{"compound": "hexagonal Y3Ni2PdIn3", "space_group": "P-62m, hexagonal", "method": "DFT-r2SCAN", "formation energy [eV/atom]": -0.65}
{"compound": "orthorhombic Zr2CuAl4", "space_group": "Cmcm, orthorhombic", "method": "DFT-r2SCAN", "number of 4d electrons per zirconium atom in filled states": 3.2, "EF-referenced center of mass of the occupied Zr 4d partial DOS [eV]": -1.80, "number of 3d electrons per copper atom in filled states": 9.7, "EF-referenced center of mass of the occupied Cu 3d partial DOS [eV]": -3.97, "number of 3p electrons per aluminum atom in filled states": 2.3, "EF-referenced center of mass of the occupied Al 3p partial DOS [eV]": -3.16}
{"compound": "trigonal FrFeCr2O8", "space_group": "P-3, trigonal", "method": "r²SCAN+U", "largest spin magnetic moment in an atom-centered sphere [μ_B]": 4.00}
{"compound": "rhombohedral KPuSe2", "space_group": "R-3m, rhombohedral", "method": "DFT-HSE06", "calculated band-gap energy [eV]": 1.62}
{"compound": "orthorhombic FeCo6Ni5", "space_group": "Immm, orthorhombic", "method": "DFT-r2SCAN", "magnetization M [μB per atom]": 1.46}
{"compound": "orthorhombic CuPdSnS4", "space_group": "Imma, orthorhombic", "method": "DFT-r2SCAN", "formation energy [eV/atom]": -0.42}
{"compound": "Mg5NiPd2In2", "space_group": "P4/mbm", "method": "DFT-r2SCAN", "unscreened Drude plasma frequency ħω_p [eV]": 5.42, "lowest plasmon energy [eV]": 10.24, "Q_LSP (−ε′/ε″) at 633 nm": 1.1, "solar absorptance αs (opaque) [%]": 22, "daylight transmission at 10 nm thickness [%]": 24, "width of the hyperbolic region [eV]": 0.00}
{"compound": "monoclinic CrP2O7", "space_group": "P21, monoclinic", "method": "r²SCAN+U", "on-site magnetic moment m_Cr [μ_B]": 1.76}
{"compound": "monoclinic Ag8Zn2In", "space_group": "C2/m, monoclinic", "method": "DFT-r2SCAN", "avg. Bader vol. (Ag) [Å^3]": 17.8, "avg. Bader vol. (Zn) [Å^3]": 13.7, "avg. Bader vol. (In) [Å^3]": 18.1}
{"compound": "InO2H", "space_group": "Pnnm", "method": "DFT-HSE06", "calculated smallest direct band-gap energy Eg,dir [eV]": 3.68, "calculated SOC-corrected band gap [eV]": 3.68, "observed": "InO2H (Pmn21): optical gap 3.7 eV (at an unstated temperature, by diffuse reflectance, on a powder); InO2H (phase not stated): band gap 3.7 eV"}
{"compound": "NiPt2Zn3", "space_group": "P4/mmm", "method": "DFT-r2SCAN", "real dielectric function ε1(633 nm)": -7.1, "imaginary part of the dielectric function at 633 nm": 15}
{"compound": "Ca2(CN2)F2", "space_group": "P-3m1", "method": "DFT-HSE06", "calculated band-gap energy [eV]": 5.39}
{"compound": "orthorhombic BaNH", "space_group": "Cmcm, orthorhombic", "method": "DFT-r2SCAN", "electron DOS effective mass [m_e]": 0.44, "300 K effective density of conduction-band states NC [cm⁻³]": 7.2e+18, "energy of the next conduction band above the lowest one [eV]": 0.96, "valence-band hole effective mass [m_e]": 0.99, "mh* (DOS) [m_e]": 1.4, "300 K effective density of valence-band states NV [cm⁻³]": 4.2e+19}
{"compound": "3R-CuRhO2", "method": "r²SCAN shifted to the HSE06 gap", "refractive index for 589 nm light polarised normal to the c axis": 3.02, "index of refraction along c at a wavelength of 589 nm": 2.87}
{"compound": "Ag2HgGeTeSe3", "space_group": "Cm", "method": "HSE06 + SOC", "electron band mass [m_e]": 0.09}
{"compound": "orthorhombic Hf4MnCo3", "space_group": "Pmmm, orthorhombic", "method": "r²SCAN + SOC", "magnetic anisotropy energy density [MJ/m³]": 0.20, "magnetocrystalline energy [meV per magnetic atom]": 0.054, "spin contribution to the magnetization [T]": 0.22}
{"compound": "tetragonal Sr2MgAu3In4", "space_group": "P-4m2, tetragonal", "method": "DFT-r2SCAN", "400–700 nm absorption cross section per volume of a sphere in water in the small-particle limit [μm²/μm³]": 26, "700–1350 nm absorption cross section per volume of a sphere in water in the small-particle limit [μm²/μm³]": 6.4}
{"compound": "monoclinic Y3CuSi3", "space_group": "C2/m, monoclinic", "method": "DFT-r2SCAN", "density of electronic states at εF [per eV per atom]": 0.30}
{"compound": "triclinic MgGe4V2O12", "space_group": "P1, triclinic", "method": "r²SCAN+U", "EFG Vzz (Mg) [×10²¹ V/m²]": 1.46, "magnesium electric field gradient (EFG) asymmetry parameter": 0.54, "unsigned quadrupole coupling constant (QCC) of Mg [MHz]": 7.03, "max. NQR freq. (Mg) [MHz]": 2.01}
{"compound": "cubic RbK3H4", "space_group": "Pm-3m, cubic", "method": "DFT-r2SCAN", "calculated smallest direct band-gap energy Eg,dir [eV]": 3.54}
{"compound": "orthorhombic Ba2CdBi2", "space_group": "Ibam, orthorhombic", "method": "r²SCAN+rVV10", "EFG Vzz (Ba) [×10²¹ V/m²]": -2.61, "barium electric field gradient (EFG) asymmetry parameter": 0.69, "unsigned quadrupole coupling constant (QCC) of Ba [MHz]": 14.9, "max. NQR freq. (Ba) [MHz]": 8.00, "EFG Vzz (Cd) [×10²¹ V/m²]": 1.35, "cadmium electric field gradient (EFG) asymmetry parameter": 0.02}
{"compound": "cubic CaY7", "space_group": "Fm-3m, cubic", "method": "DFT-r2SCAN", "avg. Bader vol. (Ca) [Å^3]": 18.1, "avg. Bader vol. (Y) [Å^3]": 36.2}
{"compound": "cubic Cu3Ni4NbO12", "space_group": "Im-3, cubic", "method": "r²SCAN+U", "400–700 nm absorption cross section per volume of a sphere in water in the small-particle limit [μm²/μm³]": 12, "700–1350 nm absorption cross section per volume of a sphere in water in the small-particle limit [μm²/μm³]": 15}
{"compound": "Li3GaF6", "space_group": "Pna21", "method": "DFT-r2SCAN", "electron effective mass along [010] [m_e]": 0.73, "effective mass of electrons along the crystallographic c axis [m_e]": 0.73, "a-axis electron effective mass [m_e]": 0.81}
{"compound": "rhombohedral RaPb2P2", "space_group": "R-3m, rhombohedral", "method": "DFT-HSE06", "calculated band-gap energy [eV]": 0.41}
{"compound": "Ba2ZnAlF9", "space_group": "Pnma", "method": "DFT-r2SCAN", "avg. Bader vol. (Ba) [Å^3]": 23.2, "avg. Bader vol. (Zn) [Å^3]": 8.5, "avg. Bader vol. (Al) [Å^3]": 3.0, "avg. Bader vol. (F) [Å^3]": 13.6}
{"compound": "CuAlCr4S8", "space_group": "F-43m", "method": "DFT-HSE06", "calculated smallest direct band-gap energy Eg,dir [eV]": 2.12}
{"compound": "MgRhSn", "space_group": "P-62m", "method": "DFT-r2SCAN", "average volume per atom [Å³/atom]": 18.0}
{"compound": "Sr2CrReO6", "space_group": "Fm-3m", "method": "r²SCAN+U", "log-log slope of magnetic moment versus volume": 0.46, "bulk modulus −V(∂P/∂V) [GPa]": 186, "observed": "bulk modulus 170 GPa (powder, 295 K, energy-dispersive synchrotron XRD in a diamond anvil cell)"}
{"compound": "monoclinic Ca2AuGa", "space_group": "P21/m, monoclinic", "method": "DFT-r2SCAN", "width of the hyperbolic region [eV]": 0.00, "mean imaginary part of the interband dielectric function from 800 to 2500 nm": 35}
{"compound": "trigonal ZnMnAsO6", "space_group": "P-31c, trigonal", "method": "r²SCAN+U", "EFG Vzz (O) [×10²¹ V/m²]": -7.10, "oxygen electric field gradient (EFG) asymmetry parameter": 0.72, "unsigned quadrupole coupling constant (QCC) of O [MHz]": 4.40, "max. NQR freq. (O) [MHz]": 1.22}
{"compound": "monoclinic SnRuTe", "space_group": "P21/c, monoclinic", "method": "DFT-r2SCAN", "effective electron mass at 6° to the [10−1] direction [m_e]": 0.63, "effective electron mass at 2° to the [101] direction [m_e]": 0.65, "electron effective mass along [010] [m_e]": 1.8}